DFT results

LaAuAl$_{3}$ in I4mm, element: Au by PBEsol, harmonic -> PBEsol frequency of the lowest zone-center optical mode (imaginary given as negative) 82 1/cm, GGA-PBEsol frequency of the top Gamma-point phonon excluding the LO shift 348 1/cm, lowest cell-doubling zone-boundary phonon frequency from PBEsol (imaginary frequencies given as negative) 58 1/cm, PBEsol frequency of the most unstable phonon mode (negative, or 0 if no mode is unstable) 0 1/cm, PBEsol highest phonon frequency ω$_{max}$ 351 1/cm, average phonon frequency (PBEsol) 192 1/cm
BaSrZr$_{2}$SeS$_{5}$ in Pmc2$_{1}$ by HSE06 -> calculated smallest direct gap 1.81 eV, calculated E$_{g}$ (with SOC) 1.75 eV, mass density 4.32 g/cm³, energy relative to the most stable decomposition products 28 meV/atom
NbN in P$\bar{6}$2m by r2SCAN -> calculated band gap 0.0 eV; vs experimental value: NbN (Fm-3m): band gap 0 eV (a metal, no gap)
B20 RuGe by r2SCAN -> net magnetic moment μ 0.0 Bohr magnetons per atom
ThSiC$_{2}$ in I$\bar{4}$2d by r2SCAN -> modulus of rigidity 81 GPa, Young's modulus E 209 GPa
TaC in P6$_{3}$/mmc, (10$\bar{1}$8) surface by r2SCAN -> surface energy γ 2.6 J m-2; vs experimental value: TaC (phase not stated): mean surface energy 1.29 J/m² (1373 K)
Ti4RuOs3 in Im-3m by r2SCAN -> modulus of rigidity 140 GPa, Young's modulus E 354 GPa
orthorhombic I TiO$_{2}$ by r2SCAN -> cell volume per atom 10 Å^3/atom; vs experimental value: volume 10.72 Å³/atom (diffraction)